First-principles data

crystal & symmetry & system & functional & result & measured \\
\hline
ordered K$_{0.5}$Li$_{0.5}$HTe & Pm & [001] axis strained uniaxially by -1.6% & DFT-PBE & a-axis length 4.811 Å; b lattice parameter 5.243 Å; unit-cell parameter c 7.057 Å; crystal density 2.929 g/cm^3; nearest-neighbor distance averaged over all atoms 2.024 Å; minimum first-shell distance around Li 2.341 Å & - \\
WMoN2 & Pmm2 & -0.5% uniaxial strain along [001] & DFT-PBE & a-axis length 2.874 Å; b lattice parameter 2.885 Å; unit-cell parameter c 4.955 Å; crystal density 12.44 g/cm^3; nearest-neighbor distance averaged over all atoms 2.178 Å; minimum first-shell distance around W 2.159 Å & - \\
GeSiO4 & P21212 & +2.4% biaxial strain in the (100) plane & DFT-PBEsol & a-axis length 4.122 Å; b lattice parameter 4.757 Å; unit-cell parameter c 5.330 Å; crystal density 5.234 g/cm^3; nearest-neighbor distance averaged over all atoms 1.825 Å; minimum first-shell distance around O 1.797 Å & - \\
CdTe5 & Pmna & - & PBE+D3(BJ) & a-axis length 7.889 Å; b lattice parameter 6.118 Å; unit-cell parameter c 7.669 Å; crystal density 6.734 g/cm^3; nearest-neighbor distance averaged over all atoms 3.009 Å; minimum first-shell distance around Cd 3.059 Å & - \\
BiF$_{3}$ & Pnma & - & DFT-PBE & a-axis length 6.549 Å; b lattice parameter 7.105 Å; unit-cell parameter c 5.098 Å; crystal density 7.447 g/cm^3; nearest-neighbor distance averaged over all atoms 2.324 Å; minimum nearest-neighbour distance for Bi 2.263 Å & a = 6.56, b = 7.017, c = 4.845 Å (powder XRD, on the paper's own axes); BiF3 (cubic, Fm-3m): density 8.3 g/cm³ (298 K) \\
ZnCuMg & Imma & [100] axis strained uniaxially by +2% & DFT-PBEsol & a-axis length 5.094 Å; b lattice parameter 5.036 Å; unit-cell parameter c 6.974 Å; crystal density 5.690 g/cm^3; nearest-neighbor distance averaged over all atoms 2.624 Å; minimum first-shell distance around Mg 2.874 Å & - \\
LaSbIn2O6 & P-3m1 & - & DFT-PBEsol & a-axis length 3.742 Å; unit-cell parameter c 12.38 Å; crystal density 6.483 g/cm^3; nearest-neighbor distance averaged over all atoms 2.167 Å; minimum first-shell distance around In 2.097 Å; first-shell In bond distance (max.) 2.160 Å & - \\
Co2SiO4 & Fd-3m & - & DFT-PBE & a-axis length 8.164 Å; crystal density 5.125 g/cm^3; nearest-neighbor distance averaged over all atoms 1.788 Å; minimum first-shell distance around Si 1.661 Å; first-shell Si bond distance (max.) 1.661 Å & a = 8.14 Å (spinel, high-pressure phase), density 5.173 g/cm³ (γ (spinel), 296 K, X-ray diffraction) \\
In$_{3}$Ag & I4/mmm & - & DFT-PBEsol & a-axis length 4.500 Å; unit-cell parameter c 8.833 Å; crystal density 8.397 g/cm^3; nearest-neighbor distance averaged over all atoms 3.153 Å; minimum first-shell distance around Ag 3.153 Å; first-shell Ag bond distance (max.) 3.182 Å & - \\
ordered InP$_{0.6}$As$_{0.4}$ & Cm & [010] axis strained uniaxially by +1.2% & DFT-r2SCAN & a-axis length 14.02 Å; b lattice parameter 4.285 Å; unit-cell parameter c 10.34 Å; crystal density 5.034 g/cm^3; nearest-neighbor distance averaged over all atoms 2.576 Å; minimum first-shell distance around As 2.634 Å & - \\
AlIrRuTi & P4mm & [110] axis strained uniaxially by +1% & DFT-PBEsol & a-axis length 3.053 Å; unit-cell parameter c 5.967 Å; crystal density 10.99 g/cm^3; nearest-neighbor distance averaged over all atoms 2.596 Å; minimum first-shell distance around Al 2.601 Å; first-shell Al bond distance (max.) 3.062 Å & - \\
ordered In$_{0.25}$Sc$_{0.25}$Al$_{0.5}$N & P3m1 & - & DFT-PBE & a-axis length 3.334 Å; unit-cell parameter c 10.75 Å; crystal density 4.328 g/cm^3; nearest-neighbor distance averaged over all atoms 1.973 Å; minimum first-shell distance around Sc 2.052 Å; first-shell Sc bond distance (max.) 2.146 Å & - \\